DFT results

When bismuth tribromide (BiBr₃) [C2/m] is calculated with PET-OMat-S+D3(BJ) (machine-learned potential), the V/N is 35.4 A^3/atom. As measured, it has a volume of 36.37 Å³/atom (diffraction).